Calculated properties

When Rh [Fm-3m] is calculated with vdW-DF2, the polycrystalline shear modulus G is 109 GPa, the effective isotropic Young modulus Y is 275 GPa, the Poisson's ratio (polycrystalline average) is 0.262, the elastic stiffness constant C11 is 304 GPa, the elastic stiffness constant C12 is 137 GPa and the elastic stiffness constant C13 is 137 GPa. In experiments on Rh (Fm-3m), the shear modulus is 147 GPa (fcc), the Young's modulus is 373 GPa (fcc), the Poisson's ratio is 0.26 (fcc, 298 K, annealed), the C11 is 413 GPa (fcc, 300 K) and the C12 is 194 GPa (fcc, 300 K).
We ran GGA-PBEsol on CaSnO3 [Pnma] and found that its polycrystalline shear modulus G is 81.5 GPa, its effective isotropic Young modulus Y is 208 GPa, its Poisson's ratio (polycrystalline average) is 0.278, its elastic stiffness constant C11 is 287 GPa, its elastic stiffness constant C12 is 97.2 GPa and its elastic stiffness constant C13 is 115 GPa. In experiments on it, the shear modulus is 89.3 GPa (powder, ultrasonic interferometry).
When tetragonal Cu2CeSi2 [I4/mmm] is calculated with DFT-LDA, the polycrystalline shear modulus G is 82.0 GPa, the effective isotropic Young modulus Y is 205 GPa, the Poisson's ratio (polycrystalline average) is 0.252, the elastic stiffness constant C11 is 244 GPa, the elastic stiffness constant C12 is 64.9 GPa and the elastic stiffness constant C13 is 101 GPa.
We ran GGA-PBE on Cr2GeC MAX phase [P6_3/mmc] and found that its polycrystalline shear modulus G is 87.6 GPa, its effective isotropic Young modulus Y is 227 GPa, its Poisson's ratio (polycrystalline average) is 0.294, its elastic stiffness constant C11 is 284 GPa, its elastic stiffness constant C12 is 129 GPa and its elastic stiffness constant C13 is 124 GPa. In experiments on it, the shear modulus is 80 GPa (ultrasound), the Young's modulus is 245 GPa and the Poisson's ratio is 0.29 (211 MAX phase).
We ran LAK on PdCoO2 delafossite and found that its polycrystalline shear modulus G is 88.5 GPa, its effective isotropic Young modulus Y is 231 GPa, its Poisson's ratio (polycrystalline average) is 0.305, its elastic stiffness constant C11 is 317 GPa, its elastic stiffness constant C12 is 112 GPa and its elastic stiffness constant C13 is 110 GPa.
We ran OFR2 on hcp Er and found that its polycrystalline shear modulus G is 31.8 GPa, its effective isotropic Young modulus Y is 77.8 GPa, its Poisson's ratio (polycrystalline average) is 0.223, its elastic stiffness constant C11 is 90.9 GPa, its elastic stiffness constant C12 is 28.1 GPa and its elastic stiffness constant C13 is 22.4 GPa. As measured, it has a shear modulus of 28.3 GPa (CRC handbook value), a Young's modulus of 69.9 GPa (CRC handbook value), a Poisson's ratio of 0.238 (derived from other measured elastic data), a C11 of 83.67 GPa (hcp, 300 K), a C12 of 29.29 GPa (hcp, 300 K) and a C13 of 22.7 GPa (hcp, single crystal, 298 K, adiabatic).
We ran RPBE on Ni3Sn4 [C2/m] and found that its polycrystalline shear modulus G is 44.0 GPa, its effective isotropic Young modulus Y is 113 GPa, its Poisson's ratio (polycrystalline average) is 0.290, its elastic stiffness constant C11 is 160 GPa, its elastic stiffness constant C12 is 57.9 GPa and its elastic stiffness constant C13 is 54.7 GPa. Experiment gives Ni3Sn4 (C2/m) a shear modulus of 45 GPa, a Young's modulus of 133.3 GPa (298 K) and a Poisson's ratio of 0.33 (298 K).
When spinel V2FeO4 is calculated with r2SCANh, the polycrystalline shear modulus G is 73.5 GPa, the effective isotropic Young modulus Y is 197 GPa, the Poisson's ratio (polycrystalline average) is 0.342, the elastic stiffness constant C11 is 299 GPa, the elastic stiffness constant C12 is 163 GPa and the elastic stiffness constant C13 is 163 GPa.